First-principles data

- tetragonal barium hafnium oxide (Ba₂HfO₄) [I4/mmm], under 15 GPa: HSE06 a 4.023 Å, c lattice constant 12.95 Å, D_calc 8.192 g/cc, average nearest-neighbor distance ⟨dNN⟩ 2.162 Å, average Ba-site bond length (first coordination sphere) 2.490 Å
- rhombohedral intermetallic SrCa₂Cu₉ [R3̄m], -2% (0001) biaxial strain: r2SCAN a 5.139 Å, c lattice constant 25.28 Å, D_calc 6.373 g/cc, average nearest-neighbor distance ⟨dNN⟩ 2.640 Å, shortest center-to-vertex distance in the Ca coordination polyhedron 2.995 Å, longest Ca bond length in the first coordination shell 3.598 Å
- monoclinic Sn₂Au₂Ag₂SrBaSe₈ [P2]: HSE06 a 7.013 Å, unit cell dimension b 8.250 Å, c lattice constant 8.038 Å, D_calc 6.096 g/cc, average nearest-neighbor distance ⟨dNN⟩ 2.596 Å, lattice angle β of the conventional cell 93.66 deg
- Ti3InO [Cmcm], at 6 GPa: r2SCAN a 3.024 Å, unit cell dimension b 10.93 Å, c lattice constant 8.686 Å, D_calc 6.347 g/cc, average nearest-neighbor distance ⟨dNN⟩ 2.208 Å, shortest center-to-vertex distance in the O coordination polyhedron 2.037 Å
- trigonal lead gold zinc phosphide (Pb₃Au₂Zn₂P₄) [P3̄m1]: r2SCAN a 4.148 Å, c lattice constant 16.09 Å, D_calc 8.798 g/cc, average nearest-neighbor distance ⟨dNN⟩ 2.633 Å, shortest center-to-vertex distance in the Pb coordination polyhedron 3.095 Å, longest Pb bond length in the first coordination shell 3.554 Å
- γ′-Co₃Ti: PBEsol a 3.546 Å, D_calc 8.364 g/cc, average nearest-neighbor distance ⟨dNN⟩ 2.508 Å, shortest center-to-vertex distance in the Ti coordination polyhedron 2.508 Å, longest Ti bond length in the first coordination shell 2.508 Å [expt.: a = 3.612 Å (295 K)]
- rhombohedral lead magnesium selenide (Pb₃MgSe₄) [R3̄m], [11̄00] axis strained uniaxially by +0.75%: r2SCAN a 4.253 Å, c lattice constant 42.00 Å, D_calc 7.319 g/cc, average nearest-neighbor distance ⟨dNN⟩ 2.971 Å, shortest center-to-vertex distance in the Pb coordination polyhedron 3.056 Å, longest Pb bond length in the first coordination shell 3.098 Å
- C14H8Fe2N6O4S4 [P-1], at 6 GPa: HSE06+D3 a 7.304 Å, unit cell dimension b 7.948 Å, c lattice constant 8.010 Å, D_calc 2.399 g/cc, average nearest-neighbor distance ⟨dNN⟩ 1.255 Å, shortest center-to-vertex distance in the Fe coordination polyhedron 1.733 Å [expt.: C14H8Fe2N6O4S4 (P-1): a = 7.395, b = 8.274, c = 9.153 Å (single crystal, 273 K, single-crystal X-ray diffraction, on the paper's own axes)]
- LiCoC4O4 [P-43m]: HSE06 a 5.576 Å, D_calc 1.704 g/cc, average nearest-neighbor distance ⟨dNN⟩ 1.298 Å, shortest center-to-vertex distance in the Co coordination polyhedron 1.729 Å, longest Co bond length in the first coordination shell 1.729 Å [expt.: a = 5.542 Å (crystal structure determination)]
- tetragonal intermetallic Ti₂TaFe [P4/mmm]: r2SCAN a 2.971 Å, c lattice constant 6.872 Å, D_calc 9.104 g/cc, average nearest-neighbor distance ⟨dNN⟩ 2.639 Å
- monoclinic aluminum titanium oxide (Al₂Ti₂O₇) [C2/c], [001] axis strained uniaxially by +1.5%: r2SCAN a 6.847 Å, unit cell dimension b 7.876 Å, c lattice constant 10.42 Å, D_calc 3.299 g/cc, average nearest-neighbor distance ⟨dNN⟩ 1.789 Å, shortest center-to-vertex distance in the O coordination polyhedron 1.759 Å
- cubic intermetallic TiCo₄Pt [F4̄3m]: r2SCAN (remark: doubtful) a 6.665 Å, D_calc 10.74 g/cc, average nearest-neighbor distance ⟨dNN⟩ 2.487 Å
- triclinic C₁₄H₄Br₁₀ [P1̄], under 2 GPa: HSE06+D3 a 7.418 Å, unit cell dimension b 7.883 Å, c lattice constant 8.879 Å, D_calc 3.585 g/cc, average nearest-neighbor distance ⟨dNN⟩ 1.497 Å, shortest center-to-vertex distance in the H coordination polyhedron 1.089 Å [expt.: C14H4Br10 (P-1): a = 7.864, b = 7.97, c = 9.116 Å (273 K, X-ray diffraction, on the paper's own axes)]
- orthorhombic ZrAg₃KSe₂S₂ [Cmm2], +2% (001) biaxial strain: HSE06 a 8.864 Å, unit cell dimension b 9.582 Å, c lattice constant 6.283 Å, D_calc 4.207 g/cc, average nearest-neighbor distance ⟨dNN⟩ 2.590 Å, shortest center-to-vertex distance in the Se coordination polyhedron 2.542 Å
- trigonal molybdenum vanadium telluride (MoVTe₄) [P3̄m1], -2% (0001) biaxial strain: r2SCAN+rVV10 a 3.506 Å, c lattice constant 28.48 Å, D_calc 7.201 g/cc, average nearest-neighbor distance ⟨dNN⟩ 2.701 Å, shortest center-to-vertex distance in the Mo coordination polyhedron 2.716 Å, longest Mo bond length in the first coordination shell 2.716 Å
- orthorhombic intermetallic Fe₅CoGa₂ [Pbam]: PBEsol a 5.094 Å, unit cell dimension b 10.19 Å, c lattice constant 3.572 Å, D_calc 8.558 g/cc, average nearest-neighbor distance ⟨dNN⟩ 2.507 Å, shortest center-to-vertex distance in the Fe coordination polyhedron 2.511 Å
- Gd2NiZn3 [Pmm2], -0.75% uniaxial strain along [010]: PBEsol a 3.485 Å, unit cell dimension b 4.310 Å, c lattice constant 7.531 Å, D_calc 8.357 g/cc, average nearest-neighbor distance ⟨dNN⟩ 2.636 Å, shortest center-to-vertex distance in the Ni coordination polyhedron 2.489 Å
- ScBiO3 [Cc], +0.75% uniaxial strain along [001]: PBEsol a 9.820 Å, unit cell dimension b 5.772 Å, c lattice constant 10.10 Å, D_calc 7.400 g/cc, average nearest-neighbor distance ⟨dNN⟩ 2.110 Å, shortest center-to-vertex distance in the Bi coordination polyhedron 2.197 Å
- triclinic WV₂SiGe₅ [P1], [010] axis strained uniaxially by -1.2%: r2SCAN a 4.762 Å, unit cell dimension b 4.715 Å, c lattice constant 6.560 Å, D_calc 8.774 g/cc, average nearest-neighbor distance ⟨dNN⟩ 2.546 Å, shortest center-to-vertex distance in the V coordination polyhedron 2.538 Å
- rhombohedral vanadium titanium zirconium nitride (VTi₅ZrN₇) [R3m]: r2SCAN a 3.020 Å, c lattice constant 51.66 Å, D_calc 5.854 g/cc, average nearest-neighbor distance ⟨dNN⟩ 2.121 Å
- tetragonal SiH₈ [I4̄m2], under 1 GPa: HSE06+D3 a 5.046 Å, c lattice constant 7.000 Å, D_calc 0.673 g/cc, average nearest-neighbor distance ⟨dNN⟩ 1.153 Å, shortest center-to-vertex distance in the Si coordination polyhedron 1.480 Å, longest Si bond length in the first coordination shell 1.480 Å
- monoclinic hafnium tantalum platinum sulfide (HfTa₂Pt₂S₁₀) [C2/m], under 3 GPa: r2SCAN+D3(BJ) a 12.55 Å, unit cell dimension b 3.451 Å, c lattice constant 13.05 Å, D_calc 7.378 g/cc, average nearest-neighbor distance ⟨dNN⟩ 2.399 Å, shortest center-to-vertex distance in the Ta coordination polyhedron 2.396 Å
- orthorhombic intermetallic CuAuSn₈ [C222], +0.8% (010) biaxial strain: r2SCAN a 6.460 Å, unit cell dimension b 11.84 Å, c lattice constant 6.486 Å, D_calc 8.102 g/cc, average nearest-neighbor distance ⟨dNN⟩ 2.797 Å, shortest center-to-vertex distance in the Au coordination polyhedron 2.898 Å
- monoclinic intermetallic CoPd₄In₃ [P2/m], -0.8% (001) biaxial strain: PBEsol a 5.532 Å, unit cell dimension b 4.150 Å, c lattice constant 5.536 Å, D_calc 10.86 g/cc, average nearest-neighbor distance ⟨dNN⟩ 2.709 Å, shortest center-to-vertex distance in the Co coordination polyhedron 2.700 Å